DFT results

[PBEsol] TaO (Pm-3m): V/N = 12.3 Å³ per atom [observed: TaO (Fm-3m): volume 10.81 Å³/atom (diffraction)]
[rev-vdW-DF2] CaHI (P4/nmm): V/N = 23.3 Å³ per atom [observed: volume 24.70 Å³/atom (diffraction)]
[r2SCAN] BaV₂MoO₈ (C2/m): V/N = 16.0 Å³ per atom
[MACE-MPA-0 (machine-learned potential)] DyFeSi (P4/nmm): V/N = 17.5 Å³ per atom
[PBEsol] LaCuAs (Cmcm): V/N = 20.8 Å³ per atom
[r2SCAN] V2Co2Zn (P4/mbm): V/N = 12.1 Å³ per atom
[PBEsol] Cs₂Fe₄Sb₃P (Amm2): V/N = 23.4 Å³ per atom
[r2SCAN] NbWRu2Co4 (P4mm): V/N = 12.5 Å³ per atom